Computed values

When Fr2ZrH6 (P-3m1, trigonal) is calculated with DFT (r2SCAN), the elastic-constant Debye temperature TD is 156.9 K.
When PbCd4Se5 (R3m, rhombohedral) is calculated with DFT (r2SCAN), the V/N is 30.8 Å^3/atom.
When Si2H4O2SSe (Pc, monoclinic) is calculated with HSE06+BSE, the EB of the lowest-lying direct exciton is 1.779 eV, the energy of the lowest optically active exciton is 3.492 eV and the BSE refractive index at 589 nm is 2.076.
When coesite (silicon dioxide) (C2/c, monoclinic) (under uniaxial strain of -2.4% in the [001] direction) is calculated with BKS (force field), the V/N is 11.4 Å^3/atom. In experiments on unstrained SiO2 (C2/c), the volume is 12.71 Å³/atom (diffraction).
We ran DFT (r2SCAN) on TaPt3 (Fm-3m, cubic) (with the lattice vectors of TaCu3) and found that its electronic density of states near the Fermi level (within about 0.2 eV) is 0.611 states/eV per atom and its mean Fermi speed is 5.246 10⁵ m/s.
When C6H18Cr2N12 (R-3, rhombohedral) is calculated with rVV10, the largest local spin magnetic moment μ_spin is 2.664 μB.
When ordered ZrRhGa0.5Al0.5 (P-6m2, hexagonal) is calculated with MACE-MPA-0 (machine-learned potential), the frequency of the lowest Γ-point optical mode (negative values denote imaginary frequencies) is 55.04 cm^-1.
When RbCrVCl6 (P312, trigonal) is calculated with PET-OMat-S (machine-learned potential), the V/N is 28.7 Å^3/atom.